compound	space group	system	theory	cell volume per atom [A^3/atom]	observed
F3 O9 Ta3 Te1 Tl2	#198	-	r²SCAN	16	-
LiCu5HfWTe8	Imm2	-	HSE06	28	-
Bi2 Co4 O9	#55	-	r²SCAN+U	12	-
O8 Sn1 Zr3	#1	-	HSE06	12	-
Nb1 S4	#66	without spin polarization	r²SCAN+rVV10	22	-
MgBeTe2	I-42d	-	r²SCAN+rVV10	27	-
Pb2ZrTiO6	R3m	-	HSE06	13	-
Cs3 Cu4 Ge4 Se12 Tl1	#103	-	HSE06	32	-
pyrite-type MgO₂	-	-	r²SCAN+U	9	-
C4 Hf3 Ta1	#166	-	r²SCAN	12	-
ordered ReSe₀.₅S₁.₅	#2	-	vdW-DF-cx	19	-
Al1 La1 O1	#129	-	r²SCAN	23	-
Ni3 Pt1	#194	-	r²SCAN	12	-
Ca1 Cu2 Na1 Sb2	#99	-	r²SCAN+rVV10	22	-
Ag1 Ca2 O3	#71	-	r²SCAN	14	-
Cu1 Ga1 Hg1 Te4 Zn1	#82	-	r²SCAN	30	-
ordered Mg₀.₅Zn₀.₅S	#115	-	HSE06	21	-
I3 Sb1 Zn3	#31	-	r²SCAN	34	-
Ba1 La3 Lu1 O13 Si3	#173	-	r²SCAN	14	-
Ba1 Cu4 Pr4	#71	-	r²SCAN+rVV10	27	-
MoSb2O6	Aea2	no spin	r²SCAN	14	MoSb2O6 (P-1): volume 14.05 Å³/atom (diffraction)
diopside (CaMgSi₂O₆)	#15	-	r²SCAN	11	volume 10.98 Å³/atom (diffraction)
Ag2 Ge1 Te3	#36	-	r²SCAN+rVV10	31	-
KGaO2	Pbca	-	r²SCAN	15	volume 15.07 Å³/atom (diffraction)
Fe1 Ni6 Zn1	#225	-	r²SCAN	11	-
Ca1 O6 Ta2	#136	-	r²SCAN	13	Ca1 O6 Ta2 (Pnma): volume 12.41 Å³/atom (diffraction)
Cs1 O2 Pb1	#5	-	r²SCAN	33	-
Al9 La1 Y2	#166	-	r²SCAN	20	-
SmAgBi2	P4/nmm	-	r²SCAN	27	-
WRe3Ir	Amm2	no spin	r²SCAN	15	-
CoAl5Te3O18	C2/m	-	r²SCAN	10	-
B1 Ca3 O3 Sb1	#194	-	r²SCAN	18	-